Computed values

Task: estimate the SevenNet-l3i5 (machine-learned potential) result for ordered Cd₀.₂₅Zn₀.₇₅S₀.₂₅Se₀.₇₅ (R3m) (+2% uniaxial deformation along [11̄00]).
Answer: V/N 24.4 A^3/atom

Q: What does PET-OMat-S (machine-learned potential) give for ZnSnH6 (Imma)?
A: The V/N is 14.9 A^3/atom.

Task: estimate the DFT-r2SCAN result for VZn₃ (Pm3̄m).
Answer: V/N 13.5 A^3/atom
When it is measured, the volume is 14.24 Å³/atom (diffraction).

Task: estimate the DFT-PBEsol result for PtGe (I4̄m2).
Answer: V/N 16.7 A^3/atom
Experiment gives PtGe (Pnma) a volume of 16.14 Å³/atom (diffraction).

Q: What does RPBE give for RuCo₃ (Cmmm)?
A: The V/N is 12.1 A^3/atom.

Task: estimate the optB88-vdW result for body-centered cubic Au.
Answer: V/N 17.9 A^3/atom
Measurements on Au (Fm-3m) find a volume of 16.88 Å³/atom (293 K, diffraction).

Task: estimate the DFT-PBE result for osbornite (TiN).
Answer: V/N 9.6 A^3/atom
As measured, TiN (Fm-3m) has a volume of 9.49 Å³/atom (diffraction).

Q: What does PBE+D3(BJ) give for ordered AlTe₀.₅Se₀.₂₅S₀.₂₅ (Pm)?
A: The V/N is 26.7 A^3/atom.

Q: What does DFT-PBE give for CuBS₂ (R3m)?
A: The V/N is 14.8 A^3/atom.

Task: estimate the MACE-MPA-0 (machine-learned potential) result for Nb₂W₃C₂N₃ (P6̄m2) (biaxial ε_∥ = -2%, (0001) plane).
Answer: V/N 10.2 A^3/atom

Q: What does DFT (LDA) give for Se (P3121)?
A: The V/N is 23.1 A^3/atom.
When it is measured, the volume is 27.26 Å³/atom (diffraction).

Task: estimate the DFT-r2SCAN result for SiGe (P-3m1).
Answer: V/N 21.3 A^3/atom

Task: estimate the DFT-PBEsol result for AgCu₂Al (R3m) (at 4.5 GPa).
Answer: V/N 13.1 A^3/atom

Task: estimate the DFT-PBEsol result for ordered Cs₀.₅K₀.₅Os₂O₆ (I4̄m2).
Answer: V/N 14.3 A^3/atom

Task: estimate the GFN1-xTB (tight binding) result for TiPt₂Se₆ (P3̄m1) (biaxial ε_∥ = -2.4%, (0001) plane).
Answer: V/N 18.2 A^3/atom

Q: What does DFT-PBE give for CoNiGe₂ (Pmn2₁)?
A: The V/N is 13.5 A^3/atom.